According to DFT (PBEsol), AuLuSn [#216] has a unit cell dimension a of 6.558 angstrom, a crystal density of 11.56 g/cm3, an average nearest-neighbor distance of 2.840 angstrom and a minimum distance between any two atoms of 2.840 angstrom. When it is measured, a = 6.565 Å (X-ray diffraction). At the DFT (r2SCAN) level, Al2CuPt [#99] shows a unit cell dimension a of 2.808 angstrom and a c-axis length of 7.239 angstrom. At the DFT (PBEsol) level, S6Se2Sn3Ti [#8] shows a unit cell dimension a of 12.36 angstrom, a length of lattice vector b of 7.514 angstrom and a c-axis length of 7.178 angstrom. According to DFT (PBE), phosphorus replacing sulfur (4-fold site) in AgS3Ta [#63] (dopant: P, 5.56%) has a unit cell dimension a of 3.382 angstrom, a length of lattice vector b of 14.35 angstrom, a c-axis length of 7.756 angstrom, a ⟨dNN⟩ (dopant site, 4-fold coordination) of 2.492 angstrom and a per-atom volume change ΔV/V0 of -0.390 %. At the r2SCAN+D3(BJ) level, SSeW [#156] shows a unit cell dimension a of 3.233 angstrom, a c-axis length of 25.47 angstrom, a crystal density of 8.498 g/cm3, an average nearest-neighbor distance of 2.449 angstrom and an average interlayer distance d of 6.367 angstrom. At the DFT (r2SCAN) level, zinc-blende mercury selenide shows a unit cell dimension a of 6.193 angstrom, a crystal density of 7.818 g/cm3, an average nearest-neighbor distance of 2.682 angstrom and a minimum distance between any two atoms of 2.682 angstrom. Experimentally, it has a = 6.07 Å (zinc blende, 300 K) and a density of 8.25 g/cm³ (sphalerite). According to DFT (PBEsol), Cu substituting for Zn in B2 YZn [Pm-3m] (1 in 16) has a unit cell dimension a of 3.510 angstrom, a ⟨dNN⟩ (dopant site, 8-fold coordination) of 3.006 angstrom and a per-atom volume change ΔV/V0 of -0.130 %. According to DFT (r2SCAN), HfMoN2 [P-6] has a unit cell dimension a of 5.233 angstrom and a c-axis length of 5.820 angstrom. According to DFT (PBEsol), GeSi5Sn2 [#35] has a unit cell dimension a of 8.077 angstrom, a length of lattice vector b of 8.104 angstrom and a c-axis length of 5.764 angstrom. According to DFT (PBE), WSiC2 [P63mc] has a unit cell dimension a of 3.107 angstrom, a c-axis length of 11.28 angstrom, a crystal density of 8.308 g/cm3, an average nearest-neighbor distance of 1.943 angstrom and a minimum distance between any two atoms of 1.882 angstrom. At the DFT (LDA) level, Hg6S2Se3Te [#156] shows a unit cell dimension a of 4.266 angstrom and a c-axis length of 21.00 angstrom. At the DFT (PBEsol) level, phosphorus replacing silicon (next to 4 C) in SiC (silicon carbide) [#51] (1/16 substitution) shows a unit cell dimension a of 2.969 angstrom, a length of lattice vector b of 3.098 angstrom, a c-axis length of 9.157 angstrom, a ⟨dNN⟩ (dopant site, 4-fold coordination) of 1.822 angstrom and a per-atom volume change ΔV/V0 of -0.833 %. At the DFT (PBE) level, sodium replacing potassium in AgK2LiS2 [#115] (1/8 substitution) shows a unit cell dimension a of 4.322 angstrom, a c-axis length of 7.387 angstrom, a ⟨dNN⟩ (dopant site, 9-fold coordination) of 3.129 angstrom and a per-atom volume change ΔV/V0 of -1.486 %. At the DFT (PBEsol) level, L12 AuCu3 shows a unit cell dimension a of 3.711 angstrom, a crystal density of 12.60 g/cm3, an average nearest-neighbor distance of 2.624 angstrom and a minimum distance between any two atoms of 2.624 angstrom. Experiment gives it a = 3.754 Å (ordered, chemically ordered, synchrotron powder XRD). According to DFT (PBEsol), B2MgO6Sr2 [#12] has a unit cell dimension a of 9.013 angstrom, a length of lattice vector b of 5.135 angstrom, a c-axis length of 6.072 angstrom, a crystal density of 4.278 g/cm3, an average nearest-neighbor distance of 1.660 angstrom and a β angle of the conventional unit cell of 118.8 degrees. When it is measured, a = 9.046, b = 5.158, c = 6.103 Å (single crystal, 113 K, single-crystal X-ray diffraction, on the paper's own axes). At the DFT (PBE) level, gold replacing platinum in Ni2PdPtSi4 [#6] (1/4 substitution) shows a unit cell dimension a of 5.424 angstrom, a length of lattice vector b of 3.489 angstrom, a c-axis length of 5.878 angstrom, a ⟨dNN⟩ (dopant site, 10-fold coordination) of 2.647 angstrom and a per-atom volume change ΔV/V0 of 0.773 %. At the DFT (PBEsol) level, Pt2Mo-type VNi2 [Immm] shows a unit cell dimension a of 2.495 angstrom, a length of lattice vector b of 3.521 angstrom, a c-axis length of 7.504 angstrom, a crystal density of 8.479 g/cm3, an average nearest-neighbor distance of 2.487 angstrom and a minimum distance between any two atoms of 2.485 angstrom. When VNi2 (Immm) is measured, a = 2.559, b = 3.549, c = 7.641 Å (diffraction, on the paper's own axes). At the DFT (PBE) level, Al3N2P [#156] shows a unit cell dimension a of 3.353 angstrom and a c-axis length of 16.64 angstrom. According to DFT (r2SCAN), chlorine replacing sulfur (site 2 of 5) in HgMg4S5 [#8] (1/15 substitution) has a unit cell dimension a of 7.007 angstrom, a length of lattice vector b of 4.046 angstrom, a c-axis length of 16.88 angstrom, a ⟨dNN⟩ (dopant site, 4-fold coordination) of 2.800 angstrom and a per-atom volume change ΔV/V0 of 1.858 %. According to PBE+D3(BJ), LaLuTe6 [#38] has a unit cell dimension a of 4.307 angstrom, a length of lattice vector b of 4.324 angstrom, a c-axis length of 25.51 angstrom, a crystal density of 7.547 g/cm3, an average nearest-neighbor distance of 3.104 angstrom and an average interlayer distance d of 12.75 angstrom. According to PBE+D3(BJ), chlorine replacing tellurium (site 3 of 4) in MoTe4W [#11] (1/16 substitution) has a unit cell dimension a of 6.262 angstrom, a length of lattice vector b of 3.451 angstrom, a c-axis length of 13.69 angstrom, a ⟨dNN⟩ (dopant site, 3-fold coordination) of 2.472 angstrom and a per-atom volume change ΔV/V0 of 0.149 %. According to DFT (PBEsol), Fe2Ni3Pt3 [#99] has a unit cell dimension a of 3.745 angstrom and a c-axis length of 7.169 angstrom. According to DFT (PBEsol), a slab model of the (0001) surface of CoNi2 (~12 Å thick ({111} of the parent cubic lattice)) has a unit cell dimension a of 2.452 angstrom, an average nearest-neighbor distance of 2.425 angstrom and a separation of the outermost nuclei along the surface normal of 9.924 angstrom. At the DFT (PBE) level, Ba2MnSb4Ti [#119] (remark: doubtful) shows a unit cell dimension a of 4.449 angstrom, a c-axis length of 24.89 angstrom, a crystal density of 5.828 g/cm3, an average nearest-neighbor distance of 3.056 angstrom and a minimum distance between any two atoms of 2.759 angstrom.